Compound & Space group & System & Theory & Remark & Result & lab value \\
\hline
hausmannite (manganese(II,III) oxide) & - & Zn substitutional on Mn (site 1 of 2), doped with 16.7% zinc & GGA-PBE & not the ground state & total magnetic moment per cell 21 μ_B; maximum local spin moment 3.764 μ_B & - \\
Lu$_{2}$Si$_{3}$N$_{4}$O$_{3}$(100) surface & P-42$_{1}$m & film thickness 3.8 Å & GGA-PBEsol & - & ionization potential 5.3 eV & - \\
D03-ordered triiron aluminide(110) surface & - & film thickness 8.0 Å & r²SCAN & - & net magnetic moment μ 1.9 μB per atom & - \\
ordered GeTe$_{0.25}$Se$_{0.75}$ & - & two-dimensional (2D) nanosheet & r²SCAN & doubtful: it relaxed to a cell whose proportions differ from the given one's by over 8% & CBM depth below vacuum 3.2 eV & - \\
B1 lead telluride & - & neutral vacancy on the Pb sublattice, simulation box of 32 atoms & DFT-LDA & doubtful & total magnetic moment per cell 0.446 μ_B; maximum local spin moment 0.030 μ_B & - \\
vacancy-ordered double perovskite Rb2HfCl6 & Fm-3m & - & SevenNet-0 (machine-learned potential) & - & formation energy -2.1 eV/atom & - \\
ordered WS$_{1.5}$Se$_{0.5}$ & Cm & two-dimensional (2D) nanosheet, 3-layer-thick film & PBE+D3(BJ) & doubtful & CBM depth below vacuum 4.8 eV & - \\
MgCd$_{2}$ZnS$_{4}$ & P3m1 & - & HSE06@PBE & - & calculated min. direct gap 2.549 eV & - \\
In$_{2}$Bi(11-20) surface & P6$_{3}$/mmc & film thickness 5.5 Å & GGA-PBE & - & calculated E$_{gap}$ 0.0 eV & - \\
Bi & Im-3m & - & PET-OMat-S (machine-learned potential) & - & V/N 33 A^3/atom & Bi (R-3m): volume 35.38 Å³/atom (diffraction) \\
ordered GaP$_{0.75}$As$_{0.25}$ & Amm2 & - & PET-MAD-S 1.6+D3(BJ) (machine-learned potential) & - & V/N 21 A^3/atom & - \\
scandium aluminate & R3c & - & MACE-MPA-0+D3(BJ) (machine-learned potential) & - & formation energy -3.5 eV/atom & - \\
Cu$_{2}$InScO$_{4}$(11-20) surface & P-3m1 & film thickness 8.1 Å & GGA-PBEsol & - & γ$_{surf}$ 1.0 J/m2 & - \\
Ta8B3C & P422 & - & GGA-PBEsol & doubtful: the cell and its end members may not have kept one structure & mixing energy relative to Ta$_{2}$B and Ta$_{2}$C in the I4/mcm structure -4.263 meV atom⁻¹ & - \\
SbI3Cl5F3 & P1 & - & PBEsol+D3 & doubtful: it includes the strain energy of another functional's geometry & mixing energy relative to SbI$_{3}$Cl$_{8}$ and SbI$_{3}$F$_{8}$ in the P-1 structure 40.01 meV atom⁻¹ & - \\
Na$_{3}$Pb$_{2}$ & C2/m & - & DFT-LDA & without LO-TO splitting & highest phonon wavenumber at q = 0 (without LO–TO splitting) 166 cm⁻¹ & - \\
ordered AlAs$_{0.5}$P$_{0.5}$(11-20) surface & P3m1 & film thickness 5.9 Å & HSE06@PBE & - & calculated E$_{gap}$ 1.8 eV & - \\
TiNb2MoN4 & P-6m2 & (11-20) surface, 4.4 Å film & GGA-PBEsol & - & DOS within ~0.2 eV of E$_{F}$ 0.483 states/eV per atom & - \\
antimony selenide & Pnma & two-dimensional (2D) nanosheet, 2-layer-thick film & r2SCAN+D4 & - & ionization potential 5.1 eV & Sb2Se3 (orthorhombic, Pbnm setting, Pnma): ionisation energy 5.13 eV ((100) face, XPS valence band edge and secondary electron cut-off) \\
GeSb2Se2Te2 & R3m & sheet, 1 layer & rev-vdW-DF2 & - & cleavage energy E$_{cl}$ 0.4 J/m2 & - \\
MnZn & Pm-3m & - & DFT-LDA & not the ground state & V/N 12 A^3/atom & volume 14.47 Å³/atom (diffraction) \\
HfZrTi$_{2}$Si$_{8}$ & Cm & neutral Ti-on-Si antisite defect (site 2 of 6), simulation box of 24 atoms & r2SCAN+SOC & - & DOS within ~0.4 eV of E$_{F}$ 0.282 states/eV per atom & - \\
titanium nitride & - & neutral vacancy on the N sublattice, supercell of 32 atoms, under nitrogen-rich conditions & PET-OMAD-S (machine-learned potential) & - & energy of formation 2.8 eV & - \\
BAlN2 & P3m1 & - & GGA-PBE & - & V/N 8 A^3/atom & - \\